First-principles data

formula  space group  system  functional  remark  result  experiment
ordered Si3.5Ge0.5C3  Imm2, #44  point defect In_{Si} (site 3 of 4), with 14.3% indium  PBE  -  lattice constant a 3.146 Å; cell length b 23.34 Å; unit cell dimension c 4.741 Å; ⟨dNN⟩ (dopant site, 4-fold coordination) 2.242 Å; lattice volume change on a per-atom basis 7.409 %  -
ordered Fe2Si0.5Ge0.5O4  F-43m, #216  -  CHGNet 0.3.0 (machine-learned potential)  -  mean atomic volume 10.8 A^3/atom  -
ordered Ge0.375Si0.625  Pmm2, #25  point defect Sb_{Ge} (site 2 of 2), (001)-oriented, in-plane biaxial strain of +1.5%, 1 of 12 sites doped  PBEsol  -  substitution energy E_sub 0.85 eV  -
In2Rb2Br3F3  R3m, #160  -  LDA  -  heat of formation -2.02 eV/atom  -
SnGe5N8  R-3m  -  PBE+rVV10L  -  calculated largest energy gap near the Fermi level 1.581 eV; calculated occupied-unoccupied gap 1.581 eV  -
(11-20) GeSi4C surface  P3m1, #156  5.4 Å thin film  PBEsol  -  γ_surf 0.82 J/m²  -
Nb6AsP5  C2, #5  -  SevenNet-0+D3(BJ) (machine-learned potential)  -  heat of formation -0.96 eV/atom  -
ordered In1.5Ga0.5O3  R3, #146  point defect Sn_{In} (site 3 of 3), substituted fraction x = 1/12  PBE  -  substitution energy E_sub 0.39 eV  -
(100) ordered GeS0.75Se1.25 surface  C2, #5  10.2 Å thin film  PBEsol  doubtful: it includes the strain energy of another functional's geometry  γ_surf 0.32 J/m²  -
MgSiO3  R3c  neutral Si vacancy, 40-atom cell  PBE+D3(BJ)  -  M_tot per cell 4.001 μ_B; largest atomic spin magnetic moment 0.400 μ_B  -
SnO  -  point defect As_{O} in a sheet, with 12.5% arsenic  LDA  -  work function Φ 4.73 eV  -
CrB  Cmcm  -  r²SCAN  -  DOS near EF (about ±0.2 eV) 0.596 states/eV per atom; mean carrier speed at the Fermi energy 3.648 10⁵ m/s  -
GeSiN2O  Cc, #9  neutral point defect Si_{Ge}, 30-atom supercell, referenced to the pure elements  r²SCAN  doubtful: it includes the strain energy of another functional's geometry  E_form -2.94 eV  -
(001) cubic CsO4Cl surface  -  12.1 Å thin film  PBE0@PBE  -  E_vac − E_VBM 8.75 eV  -
ordered Ba0.5Sr0.5Ti0.5Zr0.5O3  Pmmm, #47  -  MACE-MPA-0 (machine-learned potential)  -  mean atomic volume 13.9 A^3/atom  -
ordered Sn0.5Ge0.25Si0.25  P-4m2, #115  neutral point defect Sn_{Ge}, +0.5% biaxial strain in the (001) plane, 32-atom supercell  HSE06  -  calculated largest energy gap near the Fermi level 0.505 eV; calculated occupied-unoccupied gap 0.505 eV  -
(001) anosovite-type Ta3N5 surface  -  15.5 Å thin film  r²SCAN  -  CBM depth below vacuum 3.40 eV  -
ordered TiNCl0.5Br0.5  Pmm2, #25  two-dimensional crystal, 2L  PBE+D3(BJ)  doubtful: the gap is so narrow that the bands may be inverted  hole eff. mass (directional harmonic avg.) 0.198 mₑ  -
(100) Cu4Co surface  C2/m, #12  7.3 Å thin film  PBEsol  -  γ_surf 2.10 J/m²  -
(010) Al2GaAs3 surface  Imm2, #44  12.1 Å thin film  PET-OMat-S+D3(BJ) (machine-learned potential)  -  γ_surf 0.98 J/m²  -
(010) ordered In0.5Ga0.25Al0.25As surface  Cm, #8  8.4 Å thin film  LAK  -  E_vac − E_VBM 5.35 eV  -
Co2Cu  P2/m  -  rev-vdW-DF2  -  magnetization M 1.06 μB/atom  -
MoVO5  P4/n, #85  -  rVV10  -  DOS near EF (about ±0.4 eV) 0.123 states/eV per atom; spin polarisation in the vicinity of the Fermi level 44.82 %; largest atomic spin magnetic moment 0.579 μ_B  ordered moment = 0.41 μB (for V, 2 K, neutron powder diffraction)
C54 TiGe2  Fddd  (100) surface, 3.7 Å film  LDA  -  work function Φ 4.27 eV  -